DFT results

Task: estimate the HSE06+SOC result for mobile electrons in Li₄Be₃(PO₄)₃Cl sodalite.
Answer: (S²σ/τ)_max at T = 300 K 3.0 ×10¹⁰ W/(m K² s), (S²σ/τ)_max at T = 600 K 8.7 ×10¹⁰ W/(m K² s) and (S²σ/τ)_max at T = 900 K 16 ×10¹⁰ W/(m K² s)

Q: What does r2SCAN give for Y₂O₃ (#167)?
A: The Y RMS displacement per axis at 298 K is 0.066 Å and the O RMS displacement per axis at 298 K is 0.079 Å.

Q: What does r2SCAN give for CuGaS₂ (#31)?
A: The Cu RMS displacement per axis at 0 K is 0.053 Å, the Ga RMS displacement per axis at 0 K is 0.044 Å and the S RMS displacement per axis at 0 K is 0.050 Å.

Q: What does r2SCAN give for CuRhF₆ (#148)?
A: The Cu RMS displacement per axis at 298 K is 0.077 Å, the Rh RMS displacement per axis at 298 K is 0.072 Å and the F RMS displacement per axis at 298 K is 0.101 Å.

Q: What does r2SCAN+U give for CaTiF₅ (#15)?
A: The Ca RMS displacement per axis at 0 K is 0.048 Å, the Ti RMS displacement per axis at 0 K is 0.041 Å and the F RMS displacement per axis at 0 K is 0.072 Å.

Task: estimate the r2SCAN result for NaLi₃(NH₂)₄ (#82).
Answer: largest component of the Pockels tensor 0.78 pm/V, maximum n³r 3.07 pm/V and maximum electro-optic figure of merit n³r/ε (ε along the field) 0.54 pm/V

Task: estimate the r2SCAN result for CuSCN (P63mc) (remark: without LO-TO splitting).
Answer: highest Γ-point phonon frequency 2205 cm⁻¹
Measurements on CuSCN (3-layer polytype, R3m) find a highest zone-centre phonon of 2173 cm⁻¹ (powder, Raman).

Task: estimate the r2SCAN+SOC result for mobile electrons in arsenopyrite-type RhP₂ (#14) (remark: The undoped crystal's own electrons and holes change the coefficient by 10 μV/K or more up to 10¹⁹ per cm³ at 600 K and up to 10²⁰ at 900 K, and the second set's often at heavier doping and lower temperature too. Those values, of which some even have their sign reversed, hang on the gap, and on giving electrons and holes the same relaxation time. r2SCAN usually makes a gap too narrow. HSE06 gives these bands a gap of 0.81 eV).
Answer: (S²σ/τ)_max at T = 300 K 9.8 ×10¹⁰ W/(m K² s), (S²σ/τ)_max at T = 600 K 34 ×10¹⁰ W/(m K² s) and (S²σ/τ)_max at T = 900 K 58 ×10¹⁰ W/(m K² s)